{"formula": "GaYCO", "sg": "R-3m, rhombohedral", "xc": "r²SCAN", "calculated bandgap energy [eV]": 1.1}
{"formula": "Be2Li3NaTe4", "sg": "Cm, monoclinic", "xc": "HSE", "calculated bandgap energy [eV]": 2.8}
{"formula": "BiMgK", "sg": "P4/nmm, tetragonal", "case": "at 4 GPa", "xc": "RS-DDH", "calculated bandgap energy [eV]": 1.6, "observed": "BiMgK (P4/nmm) at ambient pressure: band gap = 0.02 eV (single crystal, 5.2 K, scanning tunnelling spectroscopy)"}
{"formula": "CrCo2S4", "sg": "P-42m, tetragonal", "xc": "rVV10", "calculated bandgap energy [eV]": 0.0}
{"formula": "In2RhPd", "sg": "Fm-3m, cubic", "xc": "HSE", "calculated bandgap energy [eV]": 0.0}
{"formula": "rock-salt VC", "sg": "Fm-3m, cubic", "xc": "HSE", "calculated bandgap energy [eV]": 0.0, "observed": "band gap = 0 eV (NaCl type, a metal, no gap)"}
{"formula": "Ge2BiInTe5", "sg": "Cm", "xc": "HSE", "calculated bandgap energy [eV]": 0.6}
{"formula": "CaIn2Sn2", "sg": "P-3m1", "xc": "r²SCAN", "calculated bandgap energy [eV]": 0.0}